compound; space group; case; expt.; method; remark; result
ferroelectric LiNbO₃; -; -; -; mBJ; doubtful; electron band mass 1.13 mₑ
Ga₄Al₂P₃As₃; P-4m2; -; -; DFT-PBE; -; "lattice constant a 3.977 angstrom; unit cell dimension c 16.86 angstrom; theoretical density 4.053 g/cm^3; average distance from each atom to its closest neighbor 2.418 angstrom"
CoAlO3; R-3; at 9 GPa; -; GW (G₀W₀@PBE); -; calculated E_gap 2.50 eV
La₂ZrCo₁₀Ni₆; R3m; -; -; DFT-PBE; -; "lattice constant a 8.416 angstrom; unit cell dimension c 12.55 angstrom"
B1 PbTe; -; -; band gap 0.31 eV (cubic, 298 K); hybrid DFT (HSE06); -; calculated E_gap 1.24 eV
ZrMoN₂; P-6m2; -0.5% isotropic strain within the (0001) plane; -; DFT-PBEsol; -; average volume per atom 12.5 Å³ per atom
Ge₂SiN₄; Cc; -1.5% isotropic strain within the (001) plane; -; PET-OMAD-S (machine-learned potential); -; "elastic strain energy 6.848 meV atom⁻¹; average of the two in-plane principal stresses (tension taken as positive) -6.958 GPa"
HfZrO4; Cm; -; -; DFT-PBEsol; -; formation energy from the elements -3.54 eV atom⁻¹
HfTiTaN₃; P3m1; -; -; SevenNet-l3i5 (machine-learned potential); -; average volume per atom 10.8 Å³ per atom
CuAu-ordered CuInTe₂; P-4m2; under 2 GPa pressure; CuInTe2 (I-42d) at ambient pressure: band gap 1.06 eV; DFT-PBEsol; doubtful: the gap is so narrow that the bands may be crossed or inverted; calculated direct band gap 0.076 eV
ordered GeS₀.₅Se₀.₅; Pmm2; -; -; DFT-PBE; -; average volume per atom 22.3 Å³ per atom
YRu₃Si₂; P6/mmm; -; -; DFT-PBEsol; -; electronic density of states near the Fermi level (within about 0.2 eV) 0.913 states/eV per atom
CuAu-I ordered InGaAs2; P-4m2; at 4.5 GPa; -; PET-MAD-S 1.6 (machine-learned potential); -; average volume per atom 23.9 Å³ per atom
ScLuAl2O6; P21/c; at 6 GPa; -; hybrid DFT (HSE06); -; calculated direct band gap 4.979 eV
HfSi3C4; P3m1; -; -; DFT (LDA); doubtful: it includes the strain energy of another functional's geometry; formation energy from the elements -0.09 eV atom⁻¹
W₄CoP; P4/mcc; -; -; MACE-MPA-0 (machine-learned potential); without LO-TO splitting; top zone-centre optical mode 272 cm-1